Crystal, Space group, Case, Method, Remark, Volume per atom [A^3/atom], experiment
Ti2AlC MAX phase, P63/mmc, at 12 GPa, r²SCAN, -, 12.9, -
monoclinic InGa3AlPAs4, Cm, -, MACE-MPA-0 (machine-learned potential), -, 24.1, -
tetragonal SrCaTi2O6, I-42m, -3% biaxial strain in the (001) plane, optB88-vdW, -, 11.3, -
hexagonal LiC, P-6m2, -, GGA-PBEsol, doubtful, 7.7, LiC (Immm): volume 11.99 Å³/atom (diffraction)
Na4Cu2CrO6, Cm, -, PBE+U, -, 14.8, -
hexagonal Pt2Sn3, P63/mmc, -, GGA-PBEsol, -, 21.4, volume 21.08 Å³/atom (diffraction)
Pb7S4Se3, R-3m, R-3m order with 43% unlike pairs, LDA, -, 26.6, -
orthorhombic Au2NiIn, Pmmm, -, rev-vdW-DF2, -, 16.6, -
hexagonal LaH2F, P6/mmm, -, r²SCAN, -, 17.6, -
orthorhombic GaAlAsSb, Pmm2, -, PET-OMat-S+D3(BJ) (machine-learned potential), -, 25.8, -
cubic Sr2TiMnO6, Fm-3m, +2.4% biaxial strain in the (001) plane, MACE-MPA-0 (machine-learned potential), -, 12.2, -
Ca2GdIn2P4, Pnnm, -, PBE+U, -, 24.1, -
monoclinic Cd2Zn6S6TeSe, Pm, +1% biaxial strain in the (100) plane, Stillinger-Weber (force field), -, 22.8, -
hexagonal vanadium nitride, P63/mmc, -1% biaxial strain in the (0001) plane, r²SCAN, -, 8.5, unstrained VN (Fm-3m): volume 8.79 Å³/atom (diffraction)
cubic Li2IrIn, F-43m, -, PET-OMAD-S (machine-learned potential), -, 15.1, Li2IrIn (Fm-3m): volume 17.01 Å³/atom (diffraction)
cubic AgTe3, Im-3m, -, GGA-PBE, -, 29.0, AgTe3 (R3m): volume 28.44 Å³/atom (diffraction)